PBE+D3(BJ) run on alpha-gallium sesquioxide, (0001) slab, d_slab = 6.8 Å finished: ionization potential (IP) = 7.0 eV
PBE+D3(BJ) run on ordered W0.25Mo0.75S2 (space group P-6m2, No. 187) finished: G_VRH = 46.66 GPa, Hill-averaged Young's modulus = 112.4 GPa, elastic modulus C11 = 237.6 GPa, elastic modulus C12 = 54.73 GPa
HSE06@PBE run on BiSbTe3 (space group R3m), sheet, 1 layer finished: calculated min. direct gap = 1.421 eV
DFT (r2SCAN) run on alpha-lithium aluminium oxide, (11-20) slab, d_slab = 8.5 Å (remark: doubtful: it includes the strain energy of another functional's geometry) finished: surface energy = 2.3 J/m^2
DFT (LDA) run on alpha-HGaO2 (space group Pnma), (010) surface, 7.4 Å film (remark: doubtful: it includes the strain energy of another functional's geometry) finished: surface energy = 1.9 J/m^2
DFT-PBE run on PdPt3Si4 (space group Pm, No. 6), neutral vacancy on the Si sublattice (site 2 of 4), relative to the pure elements, supercell of 32 atoms finished: defect formation enthalpy ΔH_f = 0.5 eV
DFT (LDA) run on TaLi2SbN4 (space group C2/m, No. 12), (0 1 0) slab, d_slab = 4.6 Å finished: calculated energy band gap = 0.0 eV
DFT (LDA) run on TaWMo (space group I4mm) finished: DOS within ~0.2 eV of E_F = 0.386 states/eV per atom, average band velocity magnitude at E_F = 8.170 10⁵ m/s
DFT (LDA) run on SnHfS2Se2, two-dimensional structure finished: DOS within ~0.4 eV of E_F = 0.322 states/eV per atom
DFT-PBE run on zinc-blende Si0.5Ge0.5 finished: enthalpy of mixing ΔH_mix with respect to pure Fd-3m germanium and Fd-3m silicon = 24.55 meV atom⁻¹
DFT (r2SCAN) run on ZrHfGe2O8 (space group C2, No. 5), In incorporated on the Ge sublattice (site 1 of 2), 1 out of 4 finished: total spin magnetic moment of the cell = 0.999 μ_B, maximum local spin moment = 0.111 μ_B
DFT-PBE run on B2 TiZn (space group Pm-3m), (110) surface, 4.4 Å film (remark: doubtful: it includes the strain energy of another functional's geometry) finished: surface energy = 1.7 J/m^2
HSE06@PBE run on GaAlInAs3 (space group C2221, No. 20), (1 1 0) slab, d_slab = 16.5 Å finished: ionization potential (IP) = 5.0 eV
DFT (r2SCAN) run on SnGe2Si5 (space group P3m1), Ga substituting for Ge (next to 1 Ge and 3 Si), 1 in 8 finished: substitutional energy = -0.1 eV
DFT-PBE run on B6P5N (space group P31m, No. 157) (remark: doubtful) finished: static dielectric constant ε_0 = 9
DFT (r2SCAN) run on H4NF (space group P63mc, No. 186), (10-10) slab, d_slab = 7.5 Å finished: film thickness t from the outermost nuclear positions = 6.927 angstrom, shortest nearest-neighbor distance = 1.013 angstrom
SevenNet-0 (machine-learned potential) run on C49 zirconium disilicide, (0 0 1) slab, d_slab = 3.7 Å finished: surface energy = 1.8 J/m^2
DFT-PBEsol run on MoGeSi (space group Pnma, No. 62), neutral H interstitial defect, periodic cell with 24 atoms finished: DOS within ~0.4 eV of E_F = 0.128 states/eV per atom
DFT (LDA) run on InGaAsSb (space group R3m), (11-20) surface, 6.6 Å film (remark: doubtful: it includes the strain energy of another functional's geometry) finished: surface energy = 0.7 J/m^2
DFT-PBE run on Ga3InAs2Sb2 (space group R3m, No. 160) finished: DOS within ~0.4 eV of E_F = 0.051 states/eV per atom
DFT-PBEsol run on ordered Ge0.5Si2.5N4 (space group Pm, No. 6), neutral vacancy on the N sublattice (site 1 of 8), relative to the pure elements, supercell of 28 atoms finished: defect formation enthalpy ΔH_f = 5.4 eV
AM05 run on AlGaCu2O4 (space group C2/m, No. 12), neutral vacancy on the Cu sublattice, in-plane strain: +2.4% biaxial, plane: (10-10), cell size: 32 atoms, μ_i = μ_i(pure element) (remark: doubtful: it includes the strain energy of another functional's geometry) finished: defect formation enthalpy ΔH_f = 1.1 eV
rev-vdW-DF2 run on BN (space group P-6m2) finished: cell volume per atom = 9 Å³ per atom; vs observed: BN (F-43m): volume = 5.91 Å³/atom (diffraction)
DFT-PBE run on zinc-blende gadolinium(II) oxide (remark: not the ground state; doubtful) finished: DOS within ~0.2 eV of E_F = 1.084 states/eV per atom, spin polarization near the Fermi level = -15.84 %
WC run on ordered Zr0.5Ti0.5O2 (space group Pc, No. 7), (0 1 0) slab, d_slab = 5.0 Å finished: ionization potential (IP) = 7.6 eV
DFT (LDA) run on zinc-blende mercury(II) sulfide (remark: doubtful: it includes the strain energy of another functional's geometry) finished: ΔH_f = -0.2 eV/atom; vs observed: formation enthalpy = -53.6 kJ/mol (metacinnabar, 298 K)
r2SCAN+D3(BJ) run on InGaSeTe (space group R3m) finished: ΔH_f = -0.5 eV/atom
PBE+D3(BJ) run on wurtzite ZnS (space group P63mc), (10-10) surface, 13.1 Å film finished: calculated min. direct gap = 2.316 eV; vs observed: bulk ZnS (P63mc): band gap = 3.87 eV
DFT-PBEsol run on GaB2AsSb2 (space group Cm, No. 8), neutral Ga-on-B antisite, relative to the pure elements, supercell of 30 atoms finished: defect formation enthalpy ΔH_f = -0.4 eV
DFT-PBE run on WNbCN (space group Pmm2, No. 25), neutral vacancy on the N sublattice, periodic cell with 32 atoms finished: DOS within ~0.4 eV of E_F = 0.261 states/eV per atom
SevenNet-0 (machine-learned potential) run on MoCo (space group P4/mmm), (101) surface, 8.5 Å film finished: surface energy = 2.3 J/m^2
PET-OMat-S (machine-learned potential) run on ordered Hf1.5Zr1.5N4 (space group R-3m, No. 166) finished: ΔH_f = -1.7 eV/atom